Computed values

[PBEsol] Sr2NbTiO6 in No. 123: mean atomic volume = 12.4 A^3/atom
[PET-OMat-S (machine-learned potential)] cubic BaTiO3, +2% biaxial strain in the (001) plane: mean atomic volume = 13.5 A^3/atom [experiment: unstrained BaTiO3 (Pm-3m): volume 12.86 Å³/atom (diffraction)]
[PET-OMAD-S (machine-learned potential)] Zr5SiN8 in No. 216: mean atomic volume = 12.5 A^3/atom
[PBE] V3InO6 in No. 146, spins alternating (10-10) planes: mean atomic volume = 23.1 A^3/atom
[r²SCAN] In3GaP4 in No. 215: mean atomic volume = 24.3 A^3/atom
[PBE] YInSc5N7 in No. 8, +2% biaxial strain in the (001) plane: mean atomic volume = 12.6 A^3/atom
[PBE+D3(BJ)] LaLuO3 in No. 156, +2.4% biaxial strain in the (0001) plane: mean atomic volume = 14.6 A^3/atom
[PET-OMat-S (machine-learned potential)] Sr2PbMgNb2O9 in No. 164, at 5 GPa: mean atomic volume = 13.0 A^3/atom
[PBE] In4PAs2Sb in No. 6: mean atomic volume = 30.4 A^3/atom
[SCAN] Ga2NP in No. 156: mean atomic volume = 15.6 A^3/atom
[PBE] TiSi in No. 65: mean atomic volume = 14.6 A^3/atom
[MACE-MPA-0 (machine-learned potential)] RhRu2Al6 in No. 12, at 15 GPa: mean atomic volume = 15.4 A^3/atom
[PET-MAD-S 1.6 (machine-learned potential)] MgZnO2 in No. 160, +0.8% biaxial strain in the (0001) plane: mean atomic volume = 11.9 A^3/atom
[PBE] InGaO3 in No. 148, +1.2% biaxial strain in the (0001) plane: mean atomic volume = 11.8 A^3/atom [experiment: unstrained InGaO3 (P63/mmc): volume 11.42 Å³/atom (diffraction)]
[PBEsol] CdHgSe2 in No. 115: mean atomic volume = 28.5 A^3/atom
[PBE] Fe3Co2 in No. 12, -1% biaxial strain in the (010) plane: mean atomic volume = 11.4 A^3/atom